Calculated properties

| compound | symmetry | system | measured | functional | remark | energy of formation [eV/atom] |
|---|---|---|---|---|---|---|
| triclinic CsKAu2Cl8 | P-1, No. 2 | 2/2 SL | - | PBEsol | - | -0.99 |
| monoclinic WPt2Pd2 | C2/m, No. 12 | - | - | PBEsol | - | -0.24 |
| monoclinic Ba2ZnHgO4 | P2/m, No. 10 | 1/1 SL | - | mBEEF | doubtful: it includes the strain energy of another functional's geometry | -2.03 |
| L12 Pt3Sn | Pm-3m, No. 221 | - | formation enthalpy = -200 kJ/mol (give or take 0.022, at 298 K, by direct calorimetry) | PET-OMat-S (machine-learned potential) | - | -0.38 |
| rhombohedral Rh2PtTi4 | R-3m, No. 166 | - | - | HSE06 | - | -0.72 |
| orthorhombic RhPt2AlGa | Cmmm, No. 65 | 1/1 SL | - | PET-OMat-S (machine-learned potential) | - | -0.71 |
| tetragonal CaLaTeSe | P4mm, No. 99 | 2/2 SL | - | r2SCAN | - | -2.01 |
| Pt2In3Ga | Pn-3m | - | - | PET-MAD-S 1.6 (machine-learned potential) | - | -0.58 |
| monoclinic Co3Ni | C2/m, No. 12 | - | - | LAK | doubtful: it includes the strain energy of another functional's geometry | 0.05 |
| orthorhombic Cu10InPb | Pmmm, No. 47 | - | - | SOGGA | doubtful: it includes the strain energy of another functional's geometry | 0.09 |
| SnSi2Ge2C | Pm | 1 + 1 superlattice | - | LDA | doubtful: it includes the strain energy of another functional's geometry | 0.35 |
| SrCaNi2Sn2Ge4 | Amm2 | 1 + 1 superlattice | - | PET-OMat-S (machine-learned potential) | - | -0.40 |